First-principles data

| compound | space group | case | theory | remark | calculated E<sub>g</sub> [eV] | lab value |
|---|---|---|---|---|---|---|
| rock-salt InSb | Fm-3m | - | HSEsol | - | 0.00 | InSb (F-43m): band gap 0.16 eV |
| Cd<sub>3</sub>MgS<sub>2</sub>Te<sub>2</sub> | Pmm2 | - | PBE0 | - | 2.44 | - |
| InAl<sub>7</sub>As<sub>7</sub>P | Cm | -1.5% biaxial strain in the (100) plane | DFT-r2SCAN | - | 1.53 | - |
| ordered GeTe<sub>0.5</sub>S<sub>1.5</sub> | C2 | +1% uniaxial strain along [010] | DFT-HSE06 | - | 2.65 | - |
| Mn<sub>5</sub>Ga<sub>2</sub>Ge | I-4m2 | +1% biaxial strain in the (001) plane | HSE12s | not the ground state | 0.00 | - |
| Cs<sub>3</sub>Rb<sub>2</sub>AuSbP | R3m | - | DFT-HSE06 | - | 1.53 | - |
| C<sub>6</sub>H<sub>11</sub>F<sub>6</sub>N<sub>2</sub>P | P2<sub>1</sub>/c | at 2 GPa | r2SCAN+D3(BJ) | - | 5.13 | - |
| YInCl<sub>6</sub> | C2/c | - | r2SCAN+D3(BJ) | - | 4.35 | - |
| C<sub>3</sub>H<sub>5</sub>NS<sub>2</sub> | P-1 | - | HSE06+D3 | - | 4.02 | - |
| Ti<sub>8</sub>C<sub>2</sub>N<sub>3</sub> | C2/m | - | DFT-r2SCAN | - | 0.00 | - |
| 8H-zinc sulphide | P6<sub>3</sub>mc | +1.2% biaxial strain in the (11-20) plane | r2SCAN+D4 | - | 2.50 | unstrained ZnS (8H, P63mc): band gap 3.83 eV |
| SnGeSTe | Pm | +3% uniaxial strain along [010], other dimensions held | DFT (LDA) | - | 0.55 | - |
| L12 Fe<sub>3</sub>Pt | - | - | r2SCAN+rVV10 | - | 0.00 | - |
| ScTa<sub>2</sub>In<sub>4</sub> | I4/mmm | - | HISS+SOC | - | 0.00 | - |
| Pt<sub>2</sub>NiSi<sub>3</sub> | R3m | -1% biaxial strain in the (11-20) plane | HISS | - | 0.00 | - |
| Ca<sub>3</sub>NiMnO<sub>6</sub> | R-3c | -3.6% biaxial strain in the (11-20) plane, other dimensions held | DFT-PBEsol | not the ground state | 0.78 | - |